alpha-YSF [#129]; DFT-LDA; average volume per atom 15.2 Å^3/atom; vs measured: YSF (P63/mmc): volume = 19.88 Å³/atom (diffraction)
MoTa2Ti [#131]; PET-MAD-S 1.6 (machine-learned potential); average volume per atom 17.2 Å^3/atom